Within PBE+D3(BJ), Mg3H4Se5 (P-3m1, no. 164) (at a pressure of 4 GPa) is found to have a lattice constant a of 3.955 Å, a lattice constant c of 14.31 Å, a density of 4.043 g/cm³, a mean distance to the nearest neighbour of 1.869 Å, a shortest distance from Mg to its first shell of neighbours of 2.613 Å and a longest distance from Mg to its first shell of neighbours of 2.745 Å.

Within rev-vdW-DF2, Ta2Si4C3Ge3 (P3m1, no. 156) is found to have a density of states within about 0.4 eV of the Fermi level of 0.375 states/eV per atom.

Al3GaAs4 (P-43m) (+3% biaxial strain in the (111) plane) was studied in DFT-PBE, where its lattice constant a equals 5.833 Å, its density equals 3.772 g/cm³, its mean distance to the nearest neighbour equals 2.490 Å, its shortest distance from Ga to its first shell of neighbours equals 2.503 Å, its longest distance from Ga to its first shell of neighbours equals 2.552 Å and its strain normal to the (111) plane equals -1.371 %.

Cu3NbTe2S2 (Cmm2, no. 35) was studied in DFT-PBEsol, where its hole mass (harmonic mean over directions) equals 0.413 m_e, its shear modulus (Hill average) equals 26.32 GPa, its Young's modulus (Hill average) equals 65.38 GPa, its Poisson's ratio (Hill average) equals 0.242 and its longitudinal speed of sound in a polycrystal equals 3.731 km/s.

Within DFT-PBEsol, WNbAl6 (P4/mmm, no. 123) is found to have a volume of 15.2 Å³ per atom.

Heusler Ni2CuSn was studied in DFT (r2SCAN) (remark: doubtful: it includes the strain energy of another functional's geometry), where its formation energy equals -0.11 eV per atom.

Rb2Sn2O3 (R-3m) (+1% biaxial strain in the (0001) plane) was studied in SevenNet-0 (machine-learned potential), where its energy relative to the unstrained cell equals 1.153 meV/atom and its mean in-plane stress, positive in tension equals 0.736 GPa.

Within EAM (force field), beta-nickel monoaluminide (uniaxially strained by -1% along [110]) is found to have a volume of 11.3 Å³ per atom. Experimentally, unstrained NiAl (Pm-3m) has a volume of 11.96 Å³/atom (diffraction).